YAlSi (Cmcm): calculated and measured properties

Volume
- calculated, a learned potential, on a structure that the potential relaxed and DFT didn't, by a learned potential, on a structure that it relaxed and DFT didn't: 20.59 Å³/atom
- lab: 19.57 Å³/atom (diffraction)